{"compound": "Co2Ir", "space_group": "Fd-3m", "method": "HSE06", "computed VBM–CBM gap [eV]": 0.00}
{"compound": "ZrCo2Al", "space_group": "P4/mmm", "system": "P4/mmm order with 33% unlike pairs", "method": "HSE06", "computed VBM–CBM gap [eV]": 0.00}
{"compound": "Bi3InS6", "space_group": "Cmc2_1", "method": "EV93", "computed VBM–CBM gap [eV]": 1.89}
{"compound": "Ag2S3", "space_group": "R-3m", "method": "HISS", "computed VBM–CBM gap [eV]": 0.00}
{"compound": "Y5CoPd4", "space_group": "P4/mmm", "system": "on the lattice of Y5CoAg4", "method": "r2SCAN", "computed VBM–CBM gap [eV]": 0.00}
{"compound": "orthorhombic O3RuSr", "system": "+1.5% shear strain between [100] and [010]", "experimental value": "unstrained O3RuSr (Pnma): band gap 0 eV (a metal, no gap)", "method": "PBEsol", "computed VBM–CBM gap [eV]": 0.00}
{"compound": "Se3Zr", "space_group": "P2_1/m", "system": "+3% biaxial strain in the (001) plane", "experimental value": "unstrained Se3Zr (Se3Zr type, P21/m): optical gap 1.2 eV (optical absorption)", "method": "LDA", "computed VBM–CBM gap [eV]": 0.20}
{"compound": "CH2ClI", "space_group": "Pna2_1", "method": "TM", "computed VBM–CBM gap [eV]": 3.73}